First-principles data

compound & space group & case & method & remark & net spin moment [μ_B/atom] & lab value \\
\hline
CuCo2 & I4/mmm & - & OFR2 & - & 1.07 & - \\
Co2Mn2SiGe & P-6m2 & 1/1 superlattice & PBEsol & - & 0.87 & - \\
Mn4NbTaHf2 & P4/mmm & 1/1 superlattice & r2SCAN & - & 0.13 & - \\
NbVSe4 & R3m & 2 + 2 superlattice & rev-vdW-DF2 & - & 0.12 & - \\
FeCo3Al2 & P4/mmm & - & PBEsol & - & 0.85 & - \\
MoFePt2 & P4/mmm & - & LDA & - & 0.79 & - \\
ordered NdCd0.5Hg0.5 & P4/mmm & 1/1 superlattice & HISS & doubtful: the cells may be in different spin or electronic states, so their differences needn't come from the stated change & 1.91 & - \\
Fe3Pd2Pt2Ni & P4/nmm & 2 + 2 superlattice & rVV10 & - & 1.38 & - \\
full-Heusler Fe2MnSi & - & - & WC & - & 0.75 & saturation moment per atom = 0.4625 μB (2 K, spontaneous magnetization) \\
FeCl2 & - & sheet, two layers, turned 180°, Cl over Cl & rev-vdW-DF2 & - & 1.33 & - \\
PbSnCo2Mn2Zr2 & P-4m2 & 1/1 superlattice & rev-vdW-DF2 & not the ground state; doubtful: the cells may be in different spin or electronic states, so their differences needn't come from the stated change & 0.93 & - \\
Al8Fe2CoMn & P4/mmm & 1/1 superlattice & PBEsol & - & 0.11 & - \\
Ni2Co2ZrMg & Imm2 & 1/1 superlattice & HISS & doubtful: the cells may be in different spin or electronic states, so their differences needn't come from the stated change & 0.65 & - \\
americium(III) iodide & P6_3/m & - & r2SCAN & - & 1.50 & - \\
RhMn3Ti2Zr2 & P4/mmm & 4/4 superlattice & WC & doubtful: the result may owe much to the strain of another method's geometry & 0.47 & - \\
Cu4MoNbTi6 & Pmmm & 2/2 superlattice & PBEsol & - & 0.11 & - \\
FeCoNiPt & Pmm2 & 1 + 1 superlattice & PBEsol & - & 1.37 & Fe0.25Co0.25Ni0.25Pt0.25 (alloy, Fm-3m): saturation moment per atom = 1.464 μB (magnetization isotherm at 50 K) \\
Sn8CoMnOs2 & P42_12 & 2/2 superlattice & r2SCAN & - & 0.30 & - \\
U2CuAuSn2 & P-3m1 & 2 + 2 superlattice & r2SCAN & - & 1.05 & - \\
Cu2Nb & Fd-3m & - & TM & doubtful: a missing or small moment may come from starting with too little spin, or none & 0.00 & - \\
Ru2Mn2ScLuSi4 & C222 & - & optB88-vdW & - & 0.54 & - \\
RuMnAs4 & P2/m & - & PBEsol+SOC & - & 0.25 & - \\
Fe2MnGe & P4/mmm & - & AM05 & - & 1.55 & Fe2MnGe (alloy, P63/mmc): saturation moment per atom = 1.375 μB (saturation magnetization) \\
GaAlCo4Fe2 & P4/nmm & 2/2 superlattice & r2SCAN & - & 1.27 & - \\
MnCaO2 & P4/mmm & 1/1 superlattice & PBEsol+U & not the ground state & 1.25 & - \\
MnCu4ZnInGa & P4mm & 2 + 2 superlattice & PBEsol & - & 0.42 & - \\
RuCoFeCr & I-4m2 & 1/1 superlattice & r2SCAN & doubtful & 0.61 & - \\
NbCoNi4 & F-43m & - & r2SCAN & - & 0.35 & - \\
SmLiTe2 & R-3m & - & r2SCAN+SOC & - & 1.30 & - \\
L21 GaCo2Nb & - & - & LDA & - & 0.41 & saturation moment per atom = 0.347 μB (at 4.2 or 5 K) \\
AlNiPdPt & Pmmm & - & r2SCAN & - & 0.20 & - \\
AmOBr & P4/nmm & - & PBEsol & - & 2.00 & - \\